First-principles data

According to PBEsol, V2Pt3Pd (Pmm2, orthorhombic) has a density of states within about 0.4 eV of the Fermi level of 0.730 states/eV per atom, a shear modulus (Hill average) of 123.1 GPa, a Young's modulus (Hill average) of 319.7 GPa, a Poisson's ratio (Hill average) of 0.299, a longitudinal speed of sound in a polycrystal of 5.244 km/s and a transverse speed of sound in a polycrystal of 2.810 km/s.

According to WC, SnSi3 (Pmmn) (-3% uniaxial strain along [010]) has a volume of 23.2 Å³ per atom.

At the PBEsol level, Ti2PtPdCu2Al2 (P-4m2, tetragonal) shows a lowest optical phonon at the zone centre (negative if imaginary) of 47.95 cm⁻¹, a resistivity from phonons at 300 K (in the basal plane) of 84.52 μΩ cm, a resistivity from phonons at 300 K (along c) of 96.14 μΩ cm, an electron-phonon coupling constant λ of 0.453 and an electrons' mean free path at 300 K of 2.873 nm.

When FeAs2 (Pnnm) is measured, the formation enthalpy is -86 kJ/mol, or -0.2971 eV/atom (powder, high-temperature calorimetry by Stolyarova). According to HSE06, loellingite iron diarsenide has a formation energy of -0.02 eV per atom.

At the PBEsol level, Ti2Cu2C (R-3m, rhombohedral) shows a formation energy of -0.32 eV per atom.

At the PET-OMAD-S (machine-learned potential) level, SrPt2ZnCd (I-4m2, tetragonal) shows a bulk modulus of 92 GPa.

At the r2SCAN level, Au3Cu (Cmmm, orthorhombic) shows a density of states within about 0.2 eV of the Fermi level of 0.284 states/eV per atom, a mean Fermi velocity of 11.43 10⁵ m/s, a Drude plasma energy (mean over directions) of 8.480 eV and a resistivity times mean free path, ρλ (mean over directions) of 8.950 10⁻¹⁶ Ω m².

At the HSE06 level, Mo4S7Te (R3m, rhombohedral) shows a density of states within about 0.4 eV of the Fermi level of 0.497 states/eV per atom.

According to r2SCAN, Hg3PClI2 (Pm, monoclinic) has a theoretical band gap of 1.17 eV.

At the DD-RSH-CAM level, BaYAgSSe2 (Cmcm) shows a theoretical band gap of 2.67 eV.

According to PBEsol, NaSrInF6 (P312) (at 10 GPa) (remark: without LO-TO splitting) has a highest zone-center phonon of 542 cm⁻¹.

According to PBEsol+SOC, Ni2MnCu (C2/c, monoclinic) (remark: not the ground state) has a density of states within about 0.4 eV of the Fermi level of 0.995 states/eV per atom, a largest spin moment on one atom of 3.328 μB and a largest orbital moment on one atom, in size of 0.042 μB.

According to LDA, Mg2H2O3 (P-3m1, trigonal) (-3% uniaxial strain along [11-20]) has a theoretical band gap of 4.27 eV.

According to HSE06, Pd2PtIn3 (P-3m1) has a density of states within about 0.4 eV of the Fermi level of 0.264 states/eV per atom and an energy of mixing from PdIn and PtIn in the Pm-3m structure of -16.87 meV/atom.

At the HSE06+D3 level, MgSnO2 (I4mm, tetragonal) (+1% biaxial strain in the (100) plane, other dimensions held) shows a theoretical smallest direct gap of 3.034 eV.

According to SevenNet-l3i5 (machine-learned potential), ScIn3AlN5 (R3m, rhombohedral) has a shear modulus (Hill average) of 50.83 GPa, a Young's modulus (Hill average) of 135.6 GPa, an elastic constant C11 of 225.1 GPa, an elastic constant C12 of 105.3 GPa, an elastic constant C13 of 80.71 GPa and an elastic constant C33 of 243.6 GPa.

At the rev-vdW-DF2 level, AsSeI (P21/m, monoclinic) shows a lowest optical phonon at the zone centre (negative if imaginary) of 62.48 cm⁻¹.

According to PBEsol, HfTiWSi6 (P2, monoclinic) has a lowest optical phonon at the zone centre (negative if imaginary) of 101.8 cm⁻¹, an electron-phonon coupling constant λ of 0.222 and an electrons' mean free path at 300 K of 15.33 nm.

According to LDA, Cd2SiGeP2Bi2 (C2, monoclinic) has a transverse speed of sound in a polycrystal of 1.928 km/s and an elastic Debye temperature of 216.7 K.

At the PBEsol level, CaAl2P2 (R-3m, rhombohedral) shows a bulk modulus of 71 GPa.

According to HSE06, V2TiSiC4 (P3m1, trigonal) (+2.25% uniaxial strain along [0001]) has a density of states within about 0.2 eV of the Fermi level of 0.301 states/eV per atom, an energy relative to the unstrained cell of 4.882 meV/atom and a uniaxial stress, positive in tension of 6.176 GPa.

According to MS-B86bl, CsCuTe (P21/m, monoclinic) has a theoretical band gap of 1.77 eV.

According to WC, Ba2CdH6 (P-3m1, trigonal) has a hole mass (harmonic mean over directions) of 0.528 m_e.

According to PBEsol, AlB2N3 (I-4m2, tetragonal) (+0.75% biaxial strain in the (110) plane) has an energy relative to the unstrained cell of 1.416 meV/atom and a mean in-plane stress, positive in tension of 4.232 GPa.